DFT results

ordered SrW0.5Mo0.5O3 (#225); GGA-PBEsol (remark: doubtful); spin polarisation near the Fermi level: 7.72 %; shear modulus (Hill average): 81.20 GPa; Young's modulus (Hill average): 214.6 GPa; elastic constant C11: 383.1 GPa; elastic constant C12: 109.2 GPa; elastic constant C44: 56.42 GPa
EuSnN2 (#156); GGA-PBE (remark: doubtful); spin polarisation near the Fermi level: 88.96 %
ZnNi2O4 (Fd-3m), +3.6% biaxial strain in the (111) plane, other dimensions held; GGA-PBE (remark: doubtful: the average over energy may be far from the value at the Fermi level itself, and can even change the other way); spin polarisation near the Fermi level: 85.92 %
CsCl-type CoTi; GGA-PBEsol (remark: doubtful); spin polarisation near the Fermi level: 18.96 %
ReMnPt4Ga2 (R-3m), at 1.5 GPa; GGA-PBEsol; spin polarisation near the Fermi level: -7.74 %
Fe3Pt4Ni5 (#38), biaxial ε∥ = +4.5%, (010) plane; GGA-PBEsol; spin polarisation near the Fermi level: -51.38 %; largest spin moment on one atom: 3.073 μB; energy relative to the unstrained cell: 56.92 meV/atom; mean in-plane stress, positive in tension: 15.80 GPa
Hf4CrN5 (I4/m), -3% biaxial strain in the (001) plane; GGA-PBEsol; spin polarisation near the Fermi level: -1.06 %; mean in-plane stress, positive in tension: -25.46 GPa
VSnSe4 (#164), biaxial ε∥ = -1.2%, (0001) plane; DFT-LDA; spin polarisation near the Fermi level: 47.83 %; largest spin moment on one atom: 1.100 μB
Sr2TiRuO6 (P4/mmm); GGA-PBE (remark: doubtful); spin polarisation near the Fermi level: 21.95 %; largest spin moment on one atom: 0.379 μB
TaVNb2S8, free-standing 2D crystal; GGA-PBE (remark: doubtful); spin polarisation near the Fermi level: 32.73 %
Fe2CoPt2Ru3 (#25), in the unit cell of Fe2CoPt2Ni3; GGA-PBEsol; spin polarisation near the Fermi level: 3.35 %; largest spin moment on one atom: 2.511 μB
RuCo (#166); optB88-vdW (remark: not the ground state; doubtful); spin polarisation near the Fermi level: -8.30 %; largest spin moment on one atom: 0.910 μB
VPBr, free-standing 2D crystal, isotropic in-plane strain of +2%; GGA-PBE (remark: doubtful); spin polarisation near the Fermi level: -12.88 %
CrTiN2 (#123); GGA-PBEsol (remark: doubtful); spin polarisation near the Fermi level: 3.06 %
Fe3Ni2 (#12), biaxial ε∥ = -1.2%, (100) plane; GGA-PBEsol (remark: doubtful); spin polarisation near the Fermi level: -38.40 %
Bi2RuFeO6 (#146), biaxial ε∥ = +1%, (0001) plane; GGA-PBEsol; spin polarisation near the Fermi level: 20.15 %; largest spin moment on one atom: 3.605 μB; energy relative to the unstrained cell: 1.710 meV/atom; mean in-plane stress, positive in tension: 2.441 GPa
Fe2IrNi5 (#139); GGA-PBE; spin polarisation near the Fermi level: -38.04 %; largest spin moment on one atom: 2.949 μB
MgNd2Cu2 (#127); GGA-PBEsol; spin polarisation near the Fermi level: 78.12 %; largest spin moment on one atom: 3.157 μB
HfNb2VO8 (Cmmm), +0.8% uniaxial strain along [001]; optB86b-vdW; spin polarisation near the Fermi level: 62.52 %; largest spin moment on one atom: 1.783 μB
ZrNbTi2O8 (#21); GGA-PBE (remark: doubtful); spin polarisation near the Fermi level: 39.70 %
VSnS3Se (#156); DFT-LDA; spin polarisation near the Fermi level: 66.46 %; largest spin moment on one atom: 1.034 μB
Co2B (I4/mcm); DFT-LDA; spin polarisation near the Fermi level: -46.09 %; largest spin moment on one atom: 0.713 μB [experimental value: ordered moment = 0.76 μB (tetragonal I4/mcm, for Co, magnetization)]
anti-ThCr2Si2-type Er2BiO2 (I4/mmm), at 8 GPa; GGA-PBEsol; spin polarisation near the Fermi level: -95.33 %; largest spin moment on one atom: 2.711 μB
Mn3Co6Zn2Sb (#164); GGA-PBEsol (remark: doubtful: the average over energy may be far from the value at the Fermi level itself, and can even change the other way); spin polarisation near the Fermi level: 40.34 %